DFT results

| Formula | Symmetry | Case | Functional | Remark | Result | observed |
|---|---|---|---|---|---|---|
| YH2Cl | P6/mmm, #191 | - | HSE06 hybrid DFT | - | calculated widest gap near the Fermi level 1.179 eV; calculated gap between filled and empty levels 1.179 eV | - |
| AlGa5N4P2 | R3, #146 | Fe replacing Ga (FeGa) (next to 4 N), sublattice concentration 1/10 | HSE06 hybrid DFT | - | calculated widest gap near the Fermi level 1.508 eV; calculated gap between filled and empty levels 1.508 eV; net spin moment of the cell 5 μB; largest spin moment on one atom 4.045 μB | - |
| Al2TiCl8 | C2/c, #15 | neutral vacancy on the Ti sublattice (VTi), 44-atom supercell | DD-PBE0 | doubtful | calculated widest gap near the Fermi level 2.080 eV | - |
| KN2O2SF5 | P2_1/m, #11 | Cl replacing S (ClS), sublattice concentration 1/4 | HSE06+D3(BJ) | - | calculated widest gap near the Fermi level 3.063 eV; calculated gap between filled and empty levels 3.063 eV; net spin moment of the cell 1 μB; largest spin moment on one atom 0.437 μB | - |
| Sn3Zr2S5Se5 | P3m1, #156 | I replacing Se (ISe) (site 5 of 5), sublattice concentration 1/15 | HSE06+D3(BJ) | doubtful: the moment doesn't fit the electron count, so bands are partly filled on this k-mesh | calculated widest gap near the Fermi level 1.057 eV; calculated gap between filled and empty levels 0.000 eV; net spin moment of the cell 0.502 μB; largest spin moment on one atom 0.105 μB | - |
| Cu2MgSiS4 | Pmn2_1, #31 | Re replacing Cu (ReCu), sublattice concentration 1/8 | r²SCANh | - | calculated widest gap near the Fermi level 1.121 eV; calculated gap between filled and empty levels 1.121 eV; net spin moment of the cell 2 μB | undoped Cu2MgSiS4 (Pmn21): band gap 3.2 eV (powder, UV/Vis/NIR diffuse reflectance) |
| Al3In3P2As4 | C222, #21 | - | HSE06 hybrid DFT | - | calculated widest gap near the Fermi level 1.908 eV; calculated gap between filled and empty levels 1.908 eV | - |
| ZrBaGeO5 | C2/c, #15 | - | r²SCANh | - | calculated widest gap near the Fermi level 5.123 eV; calculated gap between filled and empty levels 5.123 eV | - |
| V2Nb2SrO11 | Cm, #8 | - | vdW-DF2 | - | calculated widest gap near the Fermi level 2.316 eV; calculated gap between filled and empty levels 2.316 eV | band gap 2.01 eV (powder, UV-vis diffuse reflectance) |
| CuP2 | P2_1/c, #14 | neutral native P interstitial (P_i), 24-atom supercell | r2SCAN meta-GGA | - | calculated widest gap near the Fermi level 0.377 eV; calculated gap between filled and empty levels 0.000 eV | undoped CuP2 (P21/c): band gap 1.51 eV (optical absorption edge at room temperature) |
| pyrite-type SiN2 | - | Sb replacing Si (SbSi), sublattice concentration 1/8 | HSE06 hybrid DFT | - | calculated widest gap near the Fermi level 3.163 eV; calculated gap between filled and empty levels 0.836 eV; net spin moment of the cell 1 μB; largest spin moment on one atom 0.296 μB | - |
| HgCd6S5Se2 | R3m, #160 | neutral vacancy on the S sublattice (VS) (site 5 of 5), 42-atom supercell | HSE06 hybrid DFT | - | calculated widest gap near the Fermi level 1.269 eV; calculated gap between filled and empty levels 1.269 eV | - |
| RbMgH2F | P4/mmm | Ba substituting for Rb, 1 in 8 | r2SCAN meta-GGA | - | calculated widest gap near the Fermi level 3.245 eV; calculated gap between filled and empty levels 0.000 eV | - |
| PdKH | Cmcm, #63 | neutral vacancy on the Pd sublattice (VPd), 36-atom supercell | HSE06 hybrid DFT | - | calculated widest gap near the Fermi level 1.570 eV; calculated gap between filled and empty levels 1.570 eV | - |
| Al5GaN5P | R3, #146 | Ge replacing Al (GeAl) (site 1 of 3), sublattice concentration 1/10 | HSE06 hybrid DFT | - | calculated widest gap near the Fermi level 1.815 eV; calculated gap between filled and empty levels 0.098 eV; net spin moment of the cell 0.994 μB; largest spin moment on one atom 0.221 μB | - |
| BaSn3O4 | P-62c | Sr substituting for Ba, 25% Sr | HSE06 hybrid DFT | - | calculated widest gap near the Fermi level 2.582 eV; calculated gap between filled and empty levels 2.582 eV | - |